DFT results

With LDA+SOC, we obtain for HfTe$_2$ (P$\bar{3}$m1) (-3% uniaxial strain along [1-100]) a mean density of states in a window of roughly ±0.2 eV centred on E$_F$ of 0.335 states/eV per atom and a Fermi velocity averaged over the Fermi surface of 5.284 10⁵ m/s.

With DFT-PBE, we obtain for NiCoFe$_2$B$_4$ (Pm) (-2% biaxial strain in the (001) plane) a maximum distance from Fe to its first-shell neighbors of 2.146 Å and a strain perpendicular to the (001) plane of 2.595 %.

With DFT-PBEsol, we obtain for HfWTi2O8 (C222) (+1% biaxial strain in the (001) plane) a mean density of states in a window of roughly ±0.4 eV centred on E$_F$ of 0.493 states/eV per atom, a spin polarization ratio near the Fermi energy of 51.72 %, a maximum site-projected spin moment of 0.536 Bohr magnetons, a ΔE vs. the undeformed cell of 1.106 meV per atom and an average in-plane stress (tensile positive) of 1.563 GPa.

Calculations on ordered Sn$_{0.5}$Ge$_{0.5}$Se (Pmn2$_1$) with GW (G₀W₀@PBE) yield a calculated E$_{gap}$ of 0.7 eV.

With MACE-MPA-0 (machine-learned potential), we obtain for AlGa$_2$ScO$_6$ (R3) a lowest optical phonon frequency at Γ (imaginary shown as negative) of 161.2 cm-1.

Calculations on AlB$_3$N$_4$ (C2/m) with PET-OMat-S (machine-learned potential) (remark: doubtful: it includes the strain energy of another functional's geometry) yield a ΔE$_f$ of -1.0 eV atom⁻¹.

Calculations on Sc2Ni2Sn (P4/mbm) with DFT-PBE yield a unit-cell edge length a of 7.115 Å, a lattice parameter c of 3.404 Å, a ρ$_{calc}$ of 6.282 g cm⁻³ and a mean nearest-neighbour distance of 2.631 Å. Experiment gives it a = 7.093, c = 3.38 Å (diffraction).

Calculations on NbVO$_4$ (Cmmm) with DFT-PBE (remark: doubtful: differences from other cells or methods may come from unequal k-meshes, smearings or other settings) yield a spin polarization ratio near the Fermi energy of 84.99 %.

With PET-OMat-S (machine-learned potential), we obtain for tetragonal CoLa$_2$O$_4$ (I4/mmm) (-2% uniaxial strain along [100]) a ΔE vs. the undeformed cell of 2.691 meV per atom and a uniaxial tensile stress (negative in compression) of -3.135 GPa.

With MACE-MPA-0 (machine-learned potential), we obtain for PbSc$_2$CuO$_6$ (P$\bar{6}$m2) (remark: without LO-TO splitting) an ω$_{max}$(Γ) of 629 cm-1.

Calculations on CuPt (Pm$\bar{3}$m) with revPBE (remark: doubtful: it includes the strain energy of another functional's geometry) yield a structural energy difference relative to the P3m1 form of 17.26 meV per atom.

Calculations on calcite-type VBO3 (R-3c) with TPSS (remark: doubtful: it includes the strain energy of another functional's geometry) yield a ΔE$_f$ of -2.4 eV atom⁻¹.

With AM05, we obtain for TaN (P6$_3$/mmc) (-3% biaxial strain in the (0001) plane) a mean density of states in a window of roughly ±0.2 eV centred on E$_F$ of 0.194 states/eV per atom, a Fermi velocity averaged over the Fermi surface of 5.821 10⁵ m/s, a ΔE vs. the undeformed cell of 50.39 meV per atom and an average in-plane stress (tensile positive) of -27.16 GPa.

Calculations on LaO (Fm$\bar{3}$m) with DFT-r2SCAN yield an elastic constant C$_{44}$ of 53.34 GPa, a Poisson's ratio from the Hill-averaged bulk and shear moduli of 0.284, a longitudinal wave speed c$_L$ in a polycrystal of 5.467 km s⁻¹, a v$_t$ (polycrystal) of 3.003 km s⁻¹ and a Debye temperature (elastic) of 387.6 K. When LaO (Fm-3m) is measured, the Debye temperature is 305 K (polycrystal, calorimetric, normal-state heat capacity).

Calculations on NbAlO$_4$ (Imm2) (+3% biaxial strain in the (001) plane) with DFT-PBE (remark: doubtful) yield a CBM effective mass of 2.75 m_0.

With DFT-r2SCAN, we obtain for NiNa$_2$O$_2$ (Immm) (+1% uniaxial strain along [100]) a volume of 12 A^3/atom. In the lab, unstrained NiNa2O2 (Cmc21) shows a volume of 11.84 Å³/atom (diffraction).